Mg6AlGa (P4/mmm) was studied in PBEsol, where its volume per atom equals 20 Å3/atom.
CuPt4 (I4/m) (-1.6% biaxial strain in the (001) plane) was studied in HSE06, where its volume per atom equals 15 Å3/atom.
Within vdW-DF2, ordered Ba0.25Ca0.75S (P4/mmm, No. 123) (P = 2 GPa) is found to have a volume per atom of 27 Å3/atom.
RhLiNa2H6 (P-3m1, No. 164) (biaxially strained by -1.6% in the (0001) plane) was studied in PBEsol, where its volume per atom equals 11 Å3/atom.
Within PBEsol, ordered In0.5Al1.5BSb3 (P3m1, No. 156) is found to have a volume per atom of 26 Å3/atom.
Within rVV10, CS2 (Cmce) (at 6 GPa) is found to have a volume per atom of 19 Å3/atom.
Within HSE06, CdCu2SiSe2Te2 (Fmm2, No. 42) is found to have a volume per atom of 25 Å3/atom.
Within PBEsol, TaSi4C3Ge2 (Cm, No. 8) is found to have a volume per atom of 14 Å3/atom.
Within PBEsol, Sr4Ba3O7 (Immm, No. 71) (uniaxially strained by -3.6% along [001]) is found to have a volume per atom of 18 Å3/atom.
Within PBEsol, Cd2K2OSe2 (C2/m, No. 12) (biaxially strained by +1.5% in the (010) plane) is found to have a volume per atom of 25 Å3/atom.
Ag5Zn3Y2Ba2 (P1, No. 1) was studied in PET-OMat-S (machine-learned potential), where its volume per atom equals 25 Å3/atom.
Within PET-OMat-S (machine-learned potential), Ga6AuLa (P4/mmm, No. 123) is found to have a volume per atom of 20 Å3/atom.
Within SCAN, Al5NiY3 (P-62m, No. 189) is found to have a volume per atom of 20 Å3/atom.
Within PBEsol, K2MoF5 (P4/mmm) (remark: not the ground state; doubtful: two programs disagree under PBEsol) is found to have a volume per atom of 19 Å3/atom.
Within vdW-DF2, ordered Ga0.25Al0.75N (P-43m, No. 215) (biaxially strained by +1.5% in the (001) plane) is found to have a volume per atom of 11 Å3/atom.
Within r²SCAN+SOC, AgSr2 (Pnnm, No. 58) (P = 1 GPa) is found to have a volume per atom of 41 Å3/atom.
ordered Cd0.4Hg0.6Te (R3m, No. 160) was studied in SevenNet-l3i5 (machine-learned potential), where its volume per atom equals 37 Å3/atom.
Within PBEsol, ordered Al2Se1.5S1.5 (P1, No. 1) is found to have a volume per atom of 23 Å3/atom.
As2Se3 (P-3m1, No. 164) (biaxially strained by +0.8% in the (0001) plane) was studied in rVV10, where its volume per atom equals 25 Å3/atom. Experimentally, unstrained As2Se3 (P21/c) has a volume of 25.93 Å³/atom (diffraction).
Ta2NiO6 (C2/m, No. 12) was studied in HSE06, where its volume per atom equals 12 Å3/atom. In the lab, Ta2NiO6 (P42/mnm) shows a volume of 11.33 Å³/atom (diffraction).
SnTi2N (R-3m, No. 166) was studied in PET-OMAD-S (machine-learned potential), where its volume per atom equals 14 Å3/atom.
Nb3Se2Te4 (P3m1, No. 156) was studied in rVV10, where its volume per atom equals 27 Å3/atom.
Within r2SCAN, SnTi2HfC4 (P3m1, No. 156) is found to have a volume per atom of 14 Å3/atom.
Bi2Te3 (Cm, No. 8) was studied in LDA, where its volume per atom equals 34 Å3/atom. In experiments on Bi2Te3 (R-3m), the volume is 33.95 Å³/atom (diffraction).
Within r2SCAN, In2Al2As3Sb (Cm) is found to have a volume per atom of 27 Å3/atom.
Within PET-OMAD-S (machine-learned potential), AgPt (P4/nmm) is found to have a volume per atom of 16 Å3/atom.
Within HSE06, Pt3Te2 (R32, No. 155) is found to have a volume per atom of 21 Å3/atom.
Nb2ScYO8 (P2, No. 3) was studied in r²SCAN+D3(BJ), where its volume per atom equals 12 Å3/atom.
Within r2SCAN, In3N2As (I-4m2, No. 119) is found to have a volume per atom of 19 Å3/atom.
CsKIn2Pb2 (P4mm) was studied in HSE06, where its volume per atom equals 39 Å3/atom.
Within HSE06, Ge4RuP4 (P1, No. 1) (biaxially strained by +1.5% in the (001) plane) is found to have a volume per atom of 18 Å3/atom.
Within WC, LiNaAlGaS4 (I-4) is found to have a volume per atom of 22 Å3/atom.